| Crystal | Symmetry | experimental value | Method | Effective isotropic shear modulus μ [GPa] | Tensile modulus (isotropic) [GPa] | ν (polycrystalline) | C11 [GPa] | C12 [GPa] | C13 [GPa] |
|---|---|---|---|---|---|---|---|---|---|
| scheelite-type CaWO4 | - | shear modulus = 37.4 GPa (scheelite, single crystal, 298 K, isotropic average), Young's modulus = 96 GPa, Poisson's ratio = 0.293 (tetragonal, 295 K, Hill average of single-crystal elastic constants), C11 = 150.6 GPa (4.2 K, ultrasound velocities), C12 = 55.4 GPa (single crystal, 293 K), C13 = 50.4 GPa (single crystal, 293 K) | vdW-DF-cx | 33.9 | 89.3 | 0.316 | 146 | 67.1 | 44.8 |
| delafossite PdCrO2 | - | - | LAK | 72.6 | 191 | 0.318 | 258 | 96.0 | 112 |
| hexagonal Fe2P | - | - | optB86b-vdW | 89.0 | 236 | 0.324 | 332 | 139 | 190 |
| NbSe3 | P21/m, no. 11 | Young's modulus = 250 GPa (298 K, along chain axis, vibrating reed) | rev-vdW-DF2 | 25.6 | 64.7 | 0.262 | 55.4 | 19.0 | 28.4 |
| hexagonal ReB2 | - | shear modulus = 276 GPa (polycrystal, 300 K, resonant ultrasound spectroscopy), Young's modulus = 661 GPa (hexagonal ReB2 type, 295 K, resonant ultrasound spectroscopy), Poisson's ratio = 0.21 (hexagonal ReB2 type, 295 K, resonant ultrasound spectroscopy), C11 = 674 GPa (hexagonal ReB2 type, 295 K, resonant ultrasound spectroscopy), C12 = 192 GPa (hexagonal ReB2 type, 295 K, resonant ultrasound spectroscopy), C13 = 185 GPa (295 K, resonant ultrasound spectroscopy) | optB88-vdW | 265 | 628 | 0.185 | 628 | 151 | 123 |
| Bi2ZnB2O7 | Pba2 | - | RPBE | 40.4 | 102 | 0.263 | 134 | 38.1 | 45.8 |
| dolomite (CaMg(CO3)2) | - | shear modulus = 45 GPa (dolomite), Young's modulus = 116.6 GPa (dolomite), Poisson's ratio = 0.293 (295 K, Voigt-Reuss-Hill average of measured elastic constants), C11 = 204.1 GPa (Brillouin scattering), C12 = 71 GPa (dolomite, 298 K), C13 = 57.4 GPa (dolomite, 298 K) | SCAN | 50.6 | 130 | 0.288 | 219 | 73.5 | 63.9 |
| Ni | Fm-3m, no. 225 | shear modulus = 76 GPa (typical value), Young's modulus = 207 GPa (fcc, average), Poisson's ratio = 0.31 (293 K), C11 = 245 GPa (single crystal, 300 K), C12 = 154.9 GPa (single crystal, 300 K) | r2SCAN+D3 | 114 | 293 | 0.287 | 324 | 181 | 181 |
| scheelite ZrGeO4 | - | - | revPBE+D3 | 86.6 | 228 | 0.317 | 389 | 163 | 126 |
| bertrandite (Be4Si2O7(OH)2) | - | - | PBEsol | 73.3 | 161 | 0.0949 | 207 | 2.9 | 21.4 |
| β-GaS | - | C11 = 157 GPa (β, single crystal, Brillouin scattering), C12 = 33 GPa (295 K, ultrasound), C13 = 15 GPa (295 K, ultrasound) | vdW-DF-cx | 21.6 | 52.9 | 0.227 | 112 | 28.5 | 9.0 |
| xenotime-type LuPO4 | - | shear modulus = 73.3 GPa (Hill average of elastic constants measured by Brillouin scattering), Young's modulus = 192.1 GPa (Hill average of elastic constants measured by Brillouin scattering), Poisson's ratio = 0.31 (Hill average of elastic constants measured by Brillouin scattering), C11 = 320 GPa (Brillouin scattering), C12 = 36 GPa (Brillouin scattering), C13 = 115 GPa (Brillouin scattering) | SCAN | 77.3 | 202 | 0.304 | 322 | 35.0 | 113 |
| BaB6 | Pm-3m, no. 221 | Young's modulus = 385 GPa (CaB6 type) | r2SCAN0 | 145 | 332 | 0.143 | 414 | 25.6 | 25.6 |
| GdFeO3-type YTiO3 | - | - | BEEF-vdW | 75.4 | 198 | 0.311 | 293 | 138 | 144 |
| CuH | P63mc | - | revTPSS | 32.0 | 88.4 | 0.381 | 166 | 105 | 102 |
| L12 CoPt3 | - | C11 = 297 GPa (L12 ordered (Cu3Au type), single crystal, 300 K, inelastic neutron scattering) | r2SCAN0 | 97.0 | 256 | 0.320 | 318 | 196 | 196 |